DFT results

With DFT (LDA), we obtain for tetragonal Li3NaSe2 in P-4m2 a theoretical bandgap energy of 2.92 eV.
Calculations on YTiPtPd in F-43m with DFT-HSE06 yield a theoretical bandgap energy of 0.00 eV.
Calculations on trigonal Ba3S2Te in P-3m1 with DFT-HSE06 yield a theoretical bandgap energy of 2.24 eV.
With MS0, we obtain for GaAlSeS in P3m1 (-1% biaxial strain in the (0001) plane) a theoretical bandgap energy of 1.87 eV.
With DFT-HSE06, we obtain for CaMnSn in P4/nmm (remark: not the ground state) a theoretical bandgap energy of 0.00 eV.
With GW (G0W0@r2SCAN), we obtain for tetragonal AlH5K2 in P4/mmm a theoretical bandgap energy of 4.82 eV.
With DFT-HSE06, we obtain for RuPd2NiGe2 in P-4m2 (+1.5% uniaxial strain along [001]) a theoretical bandgap energy of 0.00 eV.
Calculations on NaKTe in F-43m with DFT-PBEsol yield a theoretical bandgap energy of 2.04 eV.
Calculations on trigonal MoN6Ti5 in P-3m1 with DFT-HSE06 yield a theoretical bandgap energy of 0.00 eV.
With DFT-r2SCAN, we obtain for hexagonal AsCsZn in P-6m2 (lattice fixed to that of CsZnP) a theoretical bandgap energy of 0.88 eV.
With DFT-r2SCAN, we obtain for tetragonal AgI4LiNa2 in I-42m a theoretical bandgap energy of 3.58 eV.
With DFT-HSE06, we obtain for MgZnO2 in P-6m2 (+2% biaxial strain in the (10-10) plane) a theoretical bandgap energy of 2.81 eV. Experimentally, MgZnO2 (alloy, P63mc) has a band gap of 4.5 eV (film).
With DFT-HSE06, we obtain for K4H3F in I4/mmm (at 3 GPa) a theoretical bandgap energy of 4.82 eV.
With LAK, we obtain for cubic AlBr6La in Fm-3m a theoretical bandgap energy of 3.15 eV.
Calculations on tetragonal AlMoTaTi3 in I4/mmm with HISS yield a theoretical bandgap energy of 0.00 eV.
Calculations on trigonal Mg4S7SeZn4 in P3m1 with DD-RSH-CAM yield a theoretical bandgap energy of 3.92 eV.